Q: What does LDA give for ordered Mg0.5Zn0.5O [No. 160] (biaxial ε_∥ = +1.2%, (0001) plane)?
A: The m_e* is 0.25 m_0.

Task: estimate the PBE result for indium gallium aluminum arsenide (InGaAl8As10) [No. 8] (biaxial ε_∥ = +2%, (100) plane).
Answer: m_e* 0.08 m_0

Task: estimate the PBEsol result for ordered Ge1.5Si1.5N4 [No. 146].
Answer: m_e* 0.36 m_0

Experimentally, Si3N4 (amorphous) has an electron mass of 0.5 m_e (film, approximate value).
Task: estimate the WC result for β-silicon nitride.
Answer: m_e* 0.50 m_0

As measured, TiO2 (I41/amd) has an electron mass of 1 m_e (anatase, smallest effective mass, slightly oxygen-deficient).
Q: What does r2SCAN give for anatase TiO2 [I41/amd]?
A: The m_e* is 0.62 m_0.

Q: What does PBEsol give for CdAl2Se2Te2 [No. 5] (biaxial ε_∥ = +1.5%, (001) plane)?
A: The m_e* is 0.18 m_0.

Task: estimate the PBE result for hafnium(IV) nitride (Hf3N4) [No. 220].
Answer: m_e* 0.57 m_0

Experimentally, AgBr (Fm-3m) has an electron mass of 0.289 m_e.
Q: What does PW91 give for rock-salt AgBr [Fm-3m]?
A: The m_e* is 0.20 m_0.

Q: What does r2SCAN give for paraelectric strontium bismuth tantalate [No. 139] (at 4 GPa)?
A: The m_e* is 0.44 m_0.

Q: What does PBEsol give for indium gallium aluminum nitride (In2GaAl3N6) [No. 8] (uniaxial [100] strain of +1.2%)?
A: The m_e* is 0.19 m_0.

Q: What does LDA give for KSe3Cl [No. 160]?
A: The m_e* is 1.17 m_0.

In experiments on MoSe2 (1H monolayer, P63/mmc), the electron mass is 0.8 m_e (monolayer, temperature dependence of Shubnikov-de Haas oscillation amplitude).
Q: What does PBE+D3(BJ) give for 3R-molybdenum diselenide (biaxial ε_∥ = -0.75%, (0001) plane)?
A: The m_e* is 0.52 m_0.